We ran LDA on Y2Cu8AlGa3 (P-4m2) (remark: doubtful: it includes the strain energy of another functional's geometry) and found that its energy of mixing ΔE_mix (reference states: YCu4Al2 and YCu4Ga2, both in space group I4/mmm) is -3.404 meV atom⁻¹.

We ran HSE06 on the (110) surface of Ba2Ca3Ag2 (C2/m) (4.2 Å film) (remark: doubtful: it includes the strain energy of another functional's geometry) and found that its surface formation energy is 0.48 J/m².

When a Cl_S center (site 1 of 2) in SnPtS2Te2 (P3m1) (1 out of 8) is calculated with r2SCAN+rVV10, the substitution energy is -0.29 eV.

We ran r2SCAN on Ti5Mn4Co(110) (P4/mmm) (6.2 Å thin film) (remark: doubtful) and found that its net spin moment is 0.69 μB/atom.

When Mn2TiSe4 (Cm) is calculated with r2SCAN, the lattice parameter along the a axis is 13.80 Å, the unit-cell parameter b is 3.700 Å, the c is 6.590 Å, the mass per unit volume is 5.253 g/cm^3, the average distance from each atom to its closest neighbor is 2.589 Å and the conventional unit-cell parameter β is 117.1 °.

When a neutral V_Cu center in Pt2Pd9Cu (P4/mmm) (supercell of 48 atoms) is calculated with r2SCAN, the mean density of states in a window of roughly ±0.4 eV centred on EF is 1.476 states/eV per atom.

When a neutral I vacancy in SrCaNI (P63mc) (32-atom cell) is calculated with PBEsol (remark: doubtful: the moment doesn't fit the electron count, so bands are partly filled on this k-mesh), the total spin magnetic moment of the cell is 0.778 μB and the maximum site-projected spin moment is 0.013 μB.

We ran r2SCAN+D3(BJ)-ATM on Ti substituting for V in NaVO2F2 (P21) (1 in 4) and found that its total spin magnetic moment of the cell is 1 μB and its maximum site-projected spin moment is 0.789 μB.

In experiments on Na4NiTeO6 (P-1), a = 5.405, b = 5.668, c = 9.565 Å (293 K, X-ray diffraction, on the paper's own axes). When Na4NiTeO6 (P-1) is calculated with HSE06, the lattice parameter along the a axis is 5.402 Å, the unit-cell parameter b is 5.664 Å and the c is 9.558 Å.

We ran PBEsol on the (11-20) surface of NaCrSe2 (R3m) (9.3 Å film) and found that its maximum site-projected spin moment is 2.979 μB.

When Ag2HgSiS3Te (Cm) is calculated with PBEsol, the Debye temperature from elastic constants is 193.2 K.

When Mg2Rh2Zn(101) (P4/mbm) (13.2 Å thin film) is calculated with HSE12s (remark: doubtful), the mean density of states in a window of roughly ±0.2 eV centred on EF is 0.254 states/eV per atom.

We ran rMS-RPBEl on a neutral In_Se center in In4Sb3Se (I-42m) (32 atoms per supercell, pure elements as reference) (remark: doubtful: it includes the strain energy of another functional's geometry) and found that its E_f is 0.21 eV.

When a thin (110)-oriented layer of MnPtCuAl (thickness of about 11 Å, with substitution of the outermost Al by Cd) is calculated with PBEsol, the electron work function is 4.58 eV.

We ran PBEsol on Fe3CoNi4 (R3m) and found that its mean density of states in a window of roughly ±0.4 eV centred on EF is 1.344 states/eV per atom, its spin polarisation of the electronic states near the Fermi level is -22.87 % and its maximum site-projected spin moment is 2.444 μB.

We ran r2SCAN on a neutral La_K center in KLaFe2O6 (P4/mmm) (supercell of 40 atoms) (remark: doubtful) and found that its total spin magnetic moment of the cell is 32.64 μB.